[r2SCAN] trigonal Sn2C (#164): volume = 28 Å³ per atom
[r2SCAN+rVV10] monoclinic SbI (#12), spin-restricted: volume = 38 Å³ per atom
[r2SCAN] triclinic FeNi2Au (#2): volume = 13 Å³ per atom
[r2SCAN+U] monoclinic MnCrOF2 (#4): volume = 12 Å³ per atom
[r2SCAN] tetragonal CrSi (#109): volume = 13 Å³ per atom [expt.: CrSi (P213): volume 12.33 Å³/atom (diffraction)]
[r2SCAN] monoclinic SrCaAlAsO6 (#8): volume = 10 Å³ per atom
[r2SCAN+rVV10] monoclinic Hg2GeBi4 (#6): volume = 32 Å³ per atom
[r2SCAN] Y5C (P-6m2): volume = 28 Å³ per atom